Simulation summary

Ga2S2Te (I41md) by PBEsol -> lattice constant a 7.079 Å, c lattice constant 10.15 Å
Hf2SnSiO8 (I-4m2, #119) by PBEsol -> lattice constant a 6.701 Å, c lattice constant 6.367 Å, D_calc 7.338 g/cc, avg. NN distance r_NN 1.839 Å, average distance between Sn and its 4 nearest neighbours 1.916 Å
Sr2HfZrO6 (I4/m, #87) by PBEsol -> lattice constant a 5.726 Å, c lattice constant 8.291 Å
LiCu3 (I4/mmm, #139) by PBE -> lattice constant a 3.638 Å, c lattice constant 7.323 Å
Be4ReGa (F-43m, #216), point defect Al_Ga, site fraction 1/4 by PBEsol -> lattice constant a 6.167 Å, ⟨d_NN⟩ (dopant site, 16-fold coordination) 2.584 Å, ΔV_atom/V_atom -0.126 %
InPS4 (I-4, #82), point defect Si_In, site fraction 1/5 by PBEsol -> lattice constant a 5.630 Å, c lattice constant 8.811 Å, ⟨d_NN⟩ (dopant site, 4-fold coordination) 2.155 Å, ΔV_atom/V_atom -2.322 %
CsCl-type TiRu by r2SCAN -> lattice constant a 3.070 Å; vs measured: a = 3.06 Å (CsCl type)
beta-Nb2N by LDA -> lattice constant a 5.233 Å, c lattice constant 4.920 Å, D_calc 8.530 g/cc, avg. NN distance r_NN 2.134 Å, closest atom–atom distance 2.133 Å; vs measured: a = 5.267, c = 4.987 Å; Nb2N (hexagonal close-packed, P63/mmc): density = 8.08 g/cm³ (pycnometry)
ordered In0.75Al0.25N (Pm, #6) by PBE -> lattice constant a 5.602 Å, lattice constant b 3.444 Å, c lattice constant 6.012 Å, D_calc 6.119 g/cc, avg. NN distance r_NN 2.038 Å, average distance between Al and its 4 nearest neighbours 1.960 Å
FeB-type TiSi (Pnma, #62) by PBE -> lattice constant a 6.535 Å, lattice constant b 3.646 Å, c lattice constant 5.006 Å, D_calc 4.229 g/cc, avg. NN distance r_NN 2.487 Å, closest atom–atom distance 2.406 Å; vs measured: a = 6.55, b = 3.64, c = 4.99 Å (published cell of synthetic TiSi, on the paper's own axes), density = 4.34 g/cm³ (orthorhombic, printed as specific gravity)
Co2PtCu4 (R3m, #160), point defect Ag_Cu (site 2 of 4), -3.6% equibiaxial strain parallel to (0001), Ag doping level 25% by PBEsol -> lattice constant a 2.485 Å, c lattice constant 46.06 Å, ⟨d_NN⟩ (dopant site, 12-fold coordination) 2.619 Å, ΔV_atom/V_atom 3.716 %
TiNbAl6 (C2/m) by PBEsol -> lattice constant a 9.390 Å, lattice constant b 3.816 Å, c lattice constant 7.636 Å
NiAs-type SnCu (P63/mmc) by LDA -> lattice constant a 4.076 Å, c lattice constant 4.936 Å, D_calc 8.521 g/cc, avg. NN distance r_NN 2.563 Å, closest atom–atom distance 2.468 Å; vs measured: a = 4.198, c = 5.096 Å (NiAs type)
Ti3NiSi4 (Pm), Ge substituting for Si (10-fold site), 6.25% Ge by PBEsol -> lattice constant a 4.966 Å, lattice constant b 3.931 Å, c lattice constant 5.820 Å, ⟨d_NN⟩ (dopant site, 10-fold coordination) 2.616 Å, ΔV_atom/V_atom 0.257 %
InHF2 (P4/mmm, #123), point defect O_F, 6.25% O substitution by PBE -> lattice constant a 4.274 Å, c lattice constant 3.713 Å, ⟨d_NN⟩ (dopant site, 2-fold coordination) 2.148 Å, ΔV_atom/V_atom 0.418 %
Zr2TaC3 (I4/mmm, #139) by PBEsol -> lattice constant a 3.246 Å, c lattice constant 13.75 Å, D_calc 9.155 g/cc, avg. NN distance r_NN 2.253 Å, closest atom–atom distance 2.227 Å